First-principles data

At the HSE06 level, KTP-type thallium titanyl phosphate shows a clamped-ion dielectric permittivity ε(∞) of 3.86. According to RPBE, ZrSiO4 in I41/amd has a cell length a of 6.732 Å and a lattice parameter c of 6.053 Å. Measurements on it find a = 6.604, c = 5.979 Å (zircon, powder, synthetic, undoped, X-ray diffraction). According to r2SCAN+rVV10, zinc-blende indium monophosphide in F-43m has a TO phonon frequency at Γ of 300 cm⁻¹. Experimentally, InP (F-43m) has a zone-centre TO phonon of 37.9 meV (zincblende, inelastic neutron scattering). According to r2SCANh, CaAl2Si2O7(OH)2·H2O in Cmcm has a computed E_g (direct) of 7.05 eV. At the AM05 level, alpha-trilithium nitride shows a computed E_g (direct) of 1.28 eV. According to revPBE, wurtzite beryllium monoxide in P63mc (remark: without LO-TO splitting) has a highest Γ-point phonon frequency of 847 cm⁻¹. Experimentally, BeO (P63mc) has a highest zone-centre phonon of 1097 cm⁻¹ (bromellite, Raman). According to B3LYP, triclinic K2Mn(SO4)2·2H2O in P-1 (remark: in its own antiferromagnetic order) has a magnetic moment per atom of 0.00 Bohr magnetons per atom. At the PBEsol level, zinc-blende aluminium arsenide shows a cell length a of 5.677 Å. Experimentally, AlAs (F-43m) has a = 5.66 Å (zincblende, 291 K). At the mBJ level, Rb4Ge(P2Se6)2 in Pca21 (on the r2SCAN+rVV10 structure) shows a computed E_g (direct) of 1.98 eV. According to r2SCAN+rVV10, monoclinic tetrahydroxydiborane (H4B2O4) in P21/c has a cell length a of 7.065 Å, a lattice parameter b of 7.616 Å, a lattice parameter c of 6.786 Å and a β angle of 113.33 degrees. According to vdW-DF2, cubic lithium hydride (LiH) in Fm-3m has a mean atomic volume of 8.2 Å3/atom. When it is measured, the volume is 8.16 Å³/atom (diffraction). According to SCAN, tetragonal CsAuI3 perovskite in I4/mmm has a cell length a of 8.287 Å and a lattice parameter c of 12.149 Å. In experiments on it, a = 8.285, c = 12.085 Å (tetragonal distorted perovskite, single crystal, 298 K, single-crystal X-ray diffraction). According to revTPSS, akimotoite (magnesium metasilicate) has an elastic stiffness c33 of 352 GPa, an elastic stiffness c44 of 104 GPa and an elastic stiffness c66 of 146 GPa. Experimentally, it has a C33 of 368 GPa (single crystal, Brillouin spectroscopy at room conditions), a C44 of 104 GPa (single crystal, Brillouin spectroscopy at room conditions) and a C66 of 152 GPa (ilmenite, single crystal). According to MS2, orthorhombic iron(II) metasilicate (FeSiO3) in Pbca has a mean atomic volume of 11.0 Å3/atom. As measured, it has a volume of 10.94 Å³/atom (297 K, diffraction). At the B3LYP level, NaClO3 in P213 shows a clamped-ion dielectric permittivity ε(∞) of 2.22. In experiments on NaClO3 (P213), the electronic permittivity is 2.26 (square of refractive index, labelled sodium D line). According to LDA, MgTe2O5 in Pbcn has a clamped-ion dielectric permittivity ε(∞) of 4.85.